When the titanium platinum nickel silicide Ti4PtNi3Si4 (No. 6) (-1.2% (001) biaxial strain) is calculated with PBEsol (remark: doubtful: the average over energy may be far from the value at the Fermi level itself, and can even change the other way), the density of states N(E) averaged over approximately EF ± 0.4 eV is 0.492 states/eV per atom.
When the barium iron lead oxide BaFe2PbO6 (No. 123) (-2.4% (001) biaxial strain, out-of-plane dimension fixed) is calculated with r2SCAN, the calculated band gap is 0.00 eV.
When ordered W0.5Mo0.5S2 (No. 187) is calculated with r2SCAN+D3(BJ), the formation energy from the elements is -1.02 eV/atom.
When AuGaSeTe (No. 156) is calculated with PBEsol, the unit cell dimension a is 4.283 Å, the cell parameter along the c axis is 6.873 Å, the theoretical density is 7.199 g cm⁻³ and the mean nearest-neighbour distance is 2.508 Å.
We ran PBEsol on AlBO3 (R-3c) (on the lattice of ScBO3) and found that its calculated smallest direct gap is 3.776 eV.
When RuTiS4 (Cmmm) is calculated with PBE, the calculated band gap is 0.00 eV.
We ran PBE+U on the calcium manganese titanium oxide Ca3Mn2TiO8 (No. 1) and found that its unit cell dimension a is 5.407 Å, its unit cell dimension b is 5.427 Å and its cell parameter along the c axis is 11.82 Å.
We ran PET-MAD-S 1.6 (machine-learned potential) on Pb3S2Se (Immm) (-1.5% uniaxial strain along [100]) (remark: without LO-TO splitting) and found that its ω_max(Γ) is 203 cm⁻¹.
We ran LDA on ordered Sn0.25Si0.75C (No. 215) (uniaxial strain ε = -0.8% along [111]) (remark: without LO-TO splitting) and found that its ω_max(Γ) is 806 cm⁻¹.
When ordered AlTe0.5Se0.25S0.25 (No. 156) (uniaxial strain ε = -1% along [1-100]) is calculated with GLLB-SC, the hole effective mass (harmonic mean over directions) is 0.345 mₑ.
We ran LAK on Heusler TiCo2Sn (Fm-3m) (at 1.5 GPa) and found that its average vF is 4.534 10⁵ m/s and its maximum site-projected spin moment is 1.389 μB. As measured, TiCo2Sn (Fm-3m) at ambient pressure has an ordered moment of 1.03 μB (for Co, Moment per Co).
When KCaZrTaO6 (F-43m) is calculated with HSE06, the calculated smallest direct gap is 4.266 eV.
We ran PBE on MnAu2 (I4/mmm) (at 5 GPa) and found that its c-axis Drude plasma frequency is 6.244 eV, its (ρλ)_avg over directions is 11.69 10⁻¹⁶ Ω m², its product of resistivity and electron mean free path in the ab plane is 11.04 10⁻¹⁶ Ω m² and its (ρλ)_c is 13.24 10⁻¹⁶ Ω m².
When quartz (SiO2) (No. 154) (+2% [11-20] uniaxial strain, lateral dimensions fixed) is calculated with PBEsol, the mean nearest-neighbour distance is 1.621 Å, the distance from silicon to the closest atom in its first coordination shell is 1.621 Å and the largest Si–ligand distance in the first coordination shell is 1.625 Å.
When intermetallic Mn3Ga (No. 223) (uniaxial strain ε = +1% along [111]) is calculated with revPBE, the density of states N(E) averaged over approximately EF ± 0.2 eV is 1.505 states/eV per atom, the spin polarisation of the electronic states near the Fermi level is 41.59 % and the maximum site-projected spin moment is 0.882 μB. When unstrained Mn3Ga (D0_22, I4/mmm) is measured, the ordered moment is 3.29 μB (for Mn, 2b site, total magnitude, tilted 21 deg from c-axis, neutron diffraction).
We ran PBEsol on Na2Co3P2Cl2 (No. 15) and found that its average distance from the Co site to the atoms in its nearest-neighbour shell is 2.348 Å.
When BaSnCO (P3m1) (at 3 GPa) is calculated with PBEsol, the mean atomic volume is 19.5 Å³ per atom.
We ran SevenNet-0 (machine-learned potential) on Tl2TeCl6 (No. 225) (+1.5% (001) biaxial strain) and found that its mean atomic volume is 31.5 Å³ per atom. Experiment gives unstrained Tl2TeCl6 (Fm-3m) a volume of 28.68 Å³/atom (diffraction).
When a 2D sheet of niobium tungsten telluride NbWTe4 (uniaxial ε = +3% along the shortest lattice translation) is calculated with PBEsol, the workfunction is 5.06 eV.
When the bismuth selenide BiSe2 (No. 205) is calculated with PBE (remark: doubtful: it includes the strain energy of another functional's geometry), the total energy with respect to the C2/m structure is 177.4 meV per atom.
We ran PBE on cubic perovskite SrTiO3 and found that its theoretical density is 4.977 g cm⁻³, its mean nearest-neighbour distance is 2.134 Å, its unit cell dimension a is 3.941 Å and its mean distance d_avg of the 6 nearest atoms from the Ti site is 1.971 Å. Experimentally, SrTiO3 (Pm-3m) has a density of 5.12 g/cm³ (perovskite, from unit-cell volume) and a = 3.905 Å (cubic perovskite, bulk).
When zinc-blende GaSb (F-43m) (+1% biaxial strain in the (001) plane) is calculated with SevenNet-l3i5 (machine-learned potential), the mean atomic volume is 29.7 Å³ per atom.
When ZrW3C2 (P63/mmc) is calculated with BLYP (remark: doubtful: it includes the strain energy of another functional's geometry), the formation energy from the elements is 0.15 eV/atom.
When the calcium magnesium telluride CaMgTe2 (No. 156) (+1.2% (0001) biaxial strain) is calculated with WC, the calculated band gap is 2.17 eV.